[r2SCAN] Sn3Ni2Co4Fe3 (P-3m1, trigonal): computed E_gap = 0.0 eV
[r2SCAN] SnO, free-standing 2D crystal, on the lattice of PbO (remark: doubtful): orientationally averaged effective hole mass (harmonic average) = 1.557 mₑ
[r2SCAN] AgCu3V2F12 (Cmmm): largest on-site spin moment = 1.840 Bohr magnetons
[PBEsol] LaNaO2 (R-3m, rhombohedral): mean atomic volume = 16 Å^3/atom
[PBEsol] Ni2CdBr6, free-standing 2D crystal: electron affinity (EA) = 5.2 eV
[PBE+D3(BJ)] BiSb5Te9 (Cm, monoclinic), -1.2% biaxial strain in the (001) plane: ΔE vs. the undeformed cell = 2.033 meV atom⁻¹, ⟨σ_∥⟩ (tension positive) = -0.862 GPa
[LDA] NbZrN2 (I4_1/amd, tetragonal), +3% biaxial strain in the (001) plane: computed E_gap = 0.0 eV
[CHGNet 0.3.0 (machine-learned potential)] Cs2SiF6 (Fm-3m, cubic), at 10 GPa (remark: without LO-TO splitting): maximum zone-center phonon frequency (no LO-TO splitting) = 713 1/cm [expt.: Cs2SiF6 (Fm-3m) at ambient pressure: highest zone-centre phonon = 723 cm⁻¹ (powder, infrared absorption in Nujol mull)]
[PBE] MnCuTe2 (P-3m1), on the lattice of MnFeTe2: density of states within about 0.2 eV of the Fermi energy = 0.717 states/eV per atom, average band velocity magnitude at E_F = 3.875 10⁵ m/s, spin polarization P close to the Fermi level = -29.30 %, largest on-site spin moment = 3.126 Bohr magnetons
[PBEsol] InGa2As3 (I-4m2): lowest zone-center optical phonon frequency (negative if imaginary) = 53.72 1/cm
[PBE] WHfO5 (Pmc2_1, orthorhombic): computed E_gap = 0.7 eV
[LDA] rock-salt TaC (Fm-3m, cubic): mean atomic volume = 11 Å^3/atom [expt.: volume = 11.04 Å³/atom (diffraction)]
[LDA] Ga4InAs4Sb (R3m, rhombohedral): ΔE_f = -0.2 eV/atom
[rVV10] ReW2TaS8 (Pmm2, orthorhombic) (remark: doubtful: it includes the strain energy of another functional's geometry): ΔE_f = -0.8 eV/atom
[PBEsol] Sc2O3 (P-3m1): lowest zone-center optical phonon frequency (negative if imaginary) = 186.9 1/cm
[PBE] Co3PbN (Pm-3m): density of states within about 0.2 eV of the Fermi energy = 0.563 states/eV per atom, spin polarization P close to the Fermi level = -40.69 %, largest on-site spin moment = 1.291 Bohr magnetons
[MACE-MPA-0+D3(BJ) (machine-learned potential)] AlGaSc3N5 (I4mm, tetragonal), -1.5% biaxial strain in the (001) plane: mean atomic volume = 10 Å^3/atom
[PBE+U] CrRbGeO4 (P6_3, hexagonal): mean atomic volume = 18 Å^3/atom
[PBEsol] TiGe2O6 (C2), on the lattice of TiSi2O6 (remark: doubtful): computed E_g^dir = 4.273 eV
[PET-MAD-S 1.6 (machine-learned potential)] GaSc3N4 (I4/mmm, tetragonal): mean atomic volume = 11 Å^3/atom
[PBEsol] Ni2Al3 (R-3m, rhombohedral), +3% biaxial strain in the (11-20) plane: mean atomic volume = 14 Å^3/atom
[r2SCAN] ReW3 (Pm-3n, cubic): ΔE_f = 0.0 eV/atom
[PET-OMat-S+D3(BJ) (machine-learned potential)] AlGaN2 (P3m1, trigonal): energy difference ΔE with respect to the Cm phase = 2.55 meV atom⁻¹
[RPBE] Au5Sr (P6/mmm, hexagonal): mean atomic volume = 23 Å^3/atom [expt.: volume = 21.10 Å³/atom (diffraction)]
[PBEsol] ZrSSe, sheet, on the lattice of PtSSe: IP = 5.6 eV
[PET-MAD-S 1.6 (machine-learned potential)] ScYAl2N4 (Pm): ΔE_f = -1.6 eV/atom
[PBE] B4SbAs2P (P-42m, tetragonal): ρ_calc = 4.980 g/cc, mean distance to the closest neighbouring atom = 2.064 Å, unit-cell edge length a = 4.873 Å, unit-cell edge length c = 4.856 Å, mean distance d_avg of the 4 nearest atoms from the B site = 2.110 Å
[WC] Ni3Pt (Pmmm, orthorhombic): mean atomic volume = 12 Å^3/atom
[LDA] AlInO3 (C2/m, monoclinic): CBM effective mass = 0.26 mₑ
[TPSS] RuBiO3 (R3c, rhombohedral), +2.4% uniaxial strain along [0001]: density of states within about 0.2 eV of the Fermi energy = 0.672 states/eV per atom
[LDA] Cu3Co2 (R-3m, rhombohedral), +1.5% biaxial strain in the (0001) plane: net spin moment = 0.6 μ_B/atom
[HSE06] MoS2, free-standing 2D crystal: electron affinity (EA) = 4.0 eV